HSE06@PBE gives InGaN2 (P-4m2) (+1.5% uniaxial strain along [001]) a calculated minimum vertical band gap of 1.299 eV. In experiments on In0.5Ga0.5N (alloy, wurtzite, P63mc), the band gap is 1.75 eV (film, 295 K, optical absorption). HSE predicts that a sheet of YBiTa2O4S4 has a calculated minimum vertical band gap of 2.737 eV. r²SCAN gives perovskite-type RbNbO3 (Amm2) (-1% (001) biaxial strain) a calculated minimum vertical band gap of 3.350 eV. GW (G0W0 from PBE) gives zinc-blende BP (F-43m) a calculated minimum vertical band gap of 4.341 eV. As measured, BP (F-43m) has a smallest direct gap of 4.25 eV (film, photo- and electroreflectance). SCAN gives alpha-MnTe (P6_3/mmc) (ε_biax = +2.4% in the (0001) plane, all other strains zero) a calculated minimum vertical band gap of 1.136 eV. In the lab, unstrained MnTe (NiAs type, P63/mmc) shows a smallest direct gap of 1.3 eV (approximate). HSE06@PBE predicts that MgBr2 (P6_3/mmc) has a calculated minimum vertical band gap of 3.920 eV. When MgBr2 (P-3m1) is measured, the band gap is 8.2 eV. r²SCAN+D3(BJ) predicts that a sheet of AgCl has a calculated minimum vertical band gap of 2.331 eV. GGA-PBEsol gives InYO3 (P3m1) a calculated minimum vertical band gap of 1.981 eV. DFT-LDA predicts that PbBr2 (R-3m) (started as R-3m (form 1)) has a calculated minimum vertical band gap of 2.273 eV. Experiment gives PbBr2 (Pnma) an optical gap of 3.97 eV (8 K, polarized reflectance). HSEsol predicts that Cd4ZnSe4Te (R3m) (uniaxially strained by -2% along [0001]) has a calculated minimum vertical band gap of 0.719 eV. DFT-LDA gives InAlPAs (R3m) (ε_biax = -1.5% in the (0001) plane, all other strains zero) a calculated minimum vertical band gap of 0.839 eV. PBE0@PBE predicts that BaSrCd4As4 (P-3m1) has a calculated minimum vertical band gap of 1.400 eV. GW (G0W0 from PBE) predicts that trigonal Li2ZrF6 has a calculated minimum vertical band gap of 10.94 eV. GGA-PBE predicts that CdHgS2 (P3m1) has a calculated minimum vertical band gap of 0.191 eV. PBE0@PBE predicts that Sn3GeO8 (Pmmm) has a calculated minimum vertical band gap of 3.304 eV. GGA-PBEsol predicts that Mg5SSe2Te2 (Imm2) has a calculated minimum vertical band gap of 1.953 eV. PBE0@PBE gives Na2MgSe2 (Ibam) a calculated minimum vertical band gap of 3.721 eV. GGA-PBEsol gives zinc-blende GaN (F-43m) a calculated minimum vertical band gap of 1.728 eV. Measurements on GaN (F-43m) find a band gap of 3.3 eV (cubic). HSE06@PBE gives cubic ZnSe a calculated minimum vertical band gap of 2.113 eV. Experiment gives ZnSe (F-43m) a band gap of 2.58 eV (sphalerite, at Γ). PBE0@PBE gives W4Se7Te (P3m1) (+1.5% (0001) biaxial strain) a calculated minimum vertical band gap of 2.233 eV. r²SCAN+D4 predicts that S (P3_221) has a calculated minimum vertical band gap of 2.429 eV. r²SCAN predicts that TiSi2O6 (C2) (+2% uniaxial strain along [010]) has a calculated minimum vertical band gap of 4.844 eV. HSE gives HfZr2TiO8 (C222) (+3% (001) biaxial strain) a calculated minimum vertical band gap of 4.606 eV. HSE06@PBE predicts that BaCaZr2O6 (P4/mmm) (on the lattice of BaSrZr2O6) has a calculated minimum vertical band gap of 5.437 eV. GGA-PBEsol predicts that BaSr2Zr3O9 (P4/mmm) (on the lattice of BaSr2Ti3O9) has a calculated minimum vertical band gap of 3.319 eV. RPBE predicts that B1 NaF has a calculated minimum vertical band gap of 5.976 eV. In experiments on it, the band gap is 11.5 eV (approximate value). PBEsol+U gives rutile TiO2 (P42/mnm) a calculated minimum vertical band gap of 2.216 eV. Measurements on it find a smallest direct gap of 3.2 eV (rutile). HSE06@PBE predicts that MgZnO2 (R-3m) has a calculated minimum vertical band gap of 4.843 eV. When MgZnO2 (alloy, P63mc) is measured, the band gap is 4.5 eV (film). GGA-PBE predicts that BiIn2GaO6 (R3) has a calculated minimum vertical band gap of 2.393 eV. optB88-vdW predicts that Ti3SiO8 (C2/m) (with the lattice vectors of Sn3SiO8) has a calculated minimum vertical band gap of 1.246 eV. GGA-PBE gives MgZnGeO4 (Imma) (uniaxially strained by +2% along [100]) a calculated minimum vertical band gap of 1.939 eV. GGA-PBEsol predicts that a sheet of As2Se3 (+1.2% uniaxial strain in its plane, at right angles to a shortest lattice vector) has a calculated minimum vertical band gap of 0.841 eV.